First-principles data

Q: What does r2SCAN+rVV10 with HSE06 band edges give for the MgCl<sub>2</sub>(0001) (P-3m1)/CdSe(10-10) (P6<sub>3</sub>mc) interface?
A: The band offset VBM(MgCl<sub>2</sub>) − VBM(CdSe) is -2.85 eV and the band offset CBM(MgCl<sub>2</sub>) − CBM(CdSe) is 2.69 eV.

Q: What does r2SCAN meta-GGA give for NiBe (Pm-3m)?
A: The mean atomic volume is 8.7 A^3/atom.

Task: estimate the r2SCAN+rVV10 with HSE06 band edges result for LiCoO2 (0001) deposited on NiPS3 (001).
Answer: band offset VBM(LiCoO<sub>2</sub>) − VBM(NiPS<sub>3</sub>) 0.339 eV and band offset CBM(LiCoO<sub>2</sub>) − CBM(NiPS<sub>3</sub>) 1.60 eV

Task: estimate the r2SCAN meta-GGA result for CrB<sub>2</sub> (chromium diboride) (R-3m, #166).
Answer: mean atomic volume 7.8 A^3/atom
When CrB2 (P6/mmm) is measured, the volume is 7.82 Å³/atom (diffraction).

Q: What does r2SCAN+rVV10 give for P-3m1 Ag2F(10-10) on P63mc InN(11-20) (remark: this method failed a lab check: work of separation)?
A: The work of separation per unit area is 1.74 J/m².

Task: estimate the r2SCAN meta-GGA result for Sn<sub>5</sub>PdO<sub>12</sub> (P2/m, #10).
Answer: formation energy per atom -1.62 eV per atom

Q: What does r2SCAN+rVV10 give for P63/mmc V2AlC(0001) on R-3c InF3(0001)?
A: The minimum interfacial distance is 1.90 Å and the dipole-induced potential shift at the interface is 0.0107 eV.

Q: What does r2SCAN+rVV10 with HSE06 band edges give for TiRe(110) (Pm-3m) on SrO(100) (Fm-3m) (remark: this method failed a lab check: a barrier's change between two metals on one substrate)?
A: The Schottky barrier to the conduction band is 1.20 eV and the Schottky barrier to the valence band is 3.57 eV.

Task: estimate the r2SCAN+rVV10 result for Fm-3m Ac(100) on Fm-3m NaCl(100).
Answer: minimum interfacial distance 3.22 Å and dipole-induced potential shift at the interface 0.689 eV

Task: estimate the r2SCAN+rVV10 with HSE06 band edges result for CaO(001) covered by Ir(001).
Answer: Schottky barrier to the conduction band 2.68 eV

Q: What does r2SCAN+rVV10 give for HfZrO<sub>4</sub>(10-2) (P2<sub>1</sub>) [ferroelectric hafnia (210)] deposited on NaAlF<sub>4</sub>(010) (Cmcm)?
A: The work of separation per unit area is 0.703 J/m², the minimum interfacial distance is 2.17 Å and the dipole-induced potential shift at the interface is 1.11 eV.

Q: What does r2SCAN+rVV10 give for SrCO<sub>3</sub>(101) (Pnma) deposited on NdBO<sub>3</sub>(101) (Pnma)?
A: The work of separation per unit area is 1.73 J/m², the minimum interfacial distance is 2.48 Å and the dipole-induced potential shift at the interface is -0.209 eV.

Q: What does r2SCAN+rVV10 give for Fm-3m TiN(100) on P63/mmc Pt2B(0001)?
A: The work of separation per unit area is 2.16 J/m², the minimum interfacial distance is 2.73 Å and the CPD is -2.56 eV.

Task: estimate the r2SCAN+rVV10 result for NaBr(110) (Fm-3m) deposited on La<sub>2</sub>O<sub>2</sub>Te(103) (I4/mmm).
Answer: work of separation per unit area 0.580 J/m², minimum interfacial distance 2.34 Å and dipole-induced potential shift at the interface -0.162 eV

Q: What does r2SCAN+rVV10 with HSE06 band edges give for PtSe<sub>2</sub>(0001) (P-3m1) on Al<sub>2</sub>O<sub>3</sub>(0001) (R-3c) (remark: this method failed a lab check: a barrier's change between two metals on one substrate)?
A: The Schottky barrier to the conduction band is 5.99 eV and the Schottky barrier to the valence band is 2.21 eV.

Q: What does r2SCAN+rVV10 give for ZnCN<sub>2</sub>(110) (I-42d) deposited on CuInS<sub>2</sub>(101) (I-42d)?
A: The work of separation per unit area is 0.998 J/m², the minimum interfacial distance is 2.23 Å and the dipole-induced potential shift at the interface is -0.250 eV.